Q: What does rev-vdW-DF2 give for alpha-GeTe in R3m?
A: The bulk modulus is 36 GPa.
When GeTe (R3m) is measured, the bulk modulus is 38.7 GPa (rhombohedral, ceramic, 300 K, derived from ultrasonic sound velocities).